Compound; Symmetry; System; lab value; Functional; Energy of formation [eV/atom]
AsB4P3; P-43m; -; -; DFT-r2SCAN; -0.38
Lu2SF4; P4/mbm; -; -; DFT-r2SCAN; -3.86
cerium phosphide (CeP); Fm-3m; nonmagnetic calculation; -; r2SCAN+rVV10; -1.65
Mg3O5Ti2; P-3m1; -; -; DFT-r2SCAN; -2.85
AcAsO4; P21/c; -; -; DFT-r2SCAN; -2.65
tetragonal yttrium oxychloride; P4/nmm; -; formation enthalpy = -1005 kJ/mol, or -3.472 eV/atom (powder, 298 K, solution calorimetry in 4 N HCl); DFT-r2SCAN; -3.42
alpha-germanium monosulfide; -; -; formation enthalpy = -69 kJ/mol (orthorhombic); r2SCAN+rVV10; -0.28
Pt3Zn; P2/m; -; -; DFT-r2SCAN; -0.34
Sr2TiSiO6; Fm-3m; -; -; r2SCAN+rVV10; -3.36
HfZr2Ga5Bi2; I4/mmm; -; -; DFT-r2SCAN; -0.46
N2Np2Se; P-3m1; -; -; DFT-r2SCAN; -1.79
BaSeS; Cc; -; -; r2SCAN+rVV10; -1.64
MnP-type VAs; Pnma; no spin; -; DFT-r2SCAN; -0.57
Br2NY2; R-3m; -; -; rev-vdW-DF2; -1.86
GaInSe3; P-3m1; -; -; optB86b-vdW; -0.51
ErNiSi3; Cmmm; -; -; DFT-r2SCAN; -0.71
ordered Sn0.5Ge0.5O; P21; -; -; vdW-DF3-opt2; -1.37
BaCu2; P6/mmm; -; -; DFT-PBE; -0.04
CuP4Se3Cl; P21/c; -; -; r2SCAN+rVV10; -0.24
GePPd; Pbca; -; -; r2SCAN+rVV10; -0.30
β-zirconium nitride iodide; -; -; -; r2SCAN+D4; -1.65
Ag2LaLu; Fm-3m; -; -; DFT-r2SCAN; -0.25
Ca3Ni7In2; R3m; -; -; DFT-r2SCAN; -0.17
I2La2Sb; P-3m1; -; -; vdW-DF3-opt2; -1.43